First-principles data

PBEsol gives orthorhombic AlCuNbRu (space group #47) (+1.6% (001) biaxial strain) an average volume per atom of 14.5 A^3/atom.
LDA gives stannite copper cadmium tin selenide (under an applied pressure of 4 GPa) an average volume per atom of 22.3 A^3/atom. As measured, Cu2CdSnSe4 (I-42m) at ambient pressure has a volume of 24.26 Å³/atom (diffraction).
AM05 gives triclinic AlGaN4Sc2 (space group #2) (P-1 configuration, 60% heteroatomic pairs) an average volume per atom of 10.2 A^3/atom.
PBE gives Sr2TiSnO6 (space group I4/m) (-2.4% biaxial strain in the (001) plane) an average volume per atom of 12.6 A^3/atom.
PBE+D3(BJ) predicts that monoclinic Ge5SiSn2 (space group #6) (+4.5% axial strain in the [100] direction) has an average volume per atom of 26.3 A^3/atom.
GFN1-xTB (tight binding) predicts that tetragonal GeSi2Sn (space group #115) (+1% (110) biaxial strain) has an average volume per atom of 25.2 A^3/atom.
PBE predicts that In2Ga2PAs3 (space group R3m) has an average volume per atom of 25.9 A^3/atom.
LDA gives TaZrC2 (space group P-6m2) (at 6 GPa) an average volume per atom of 13.3 A^3/atom.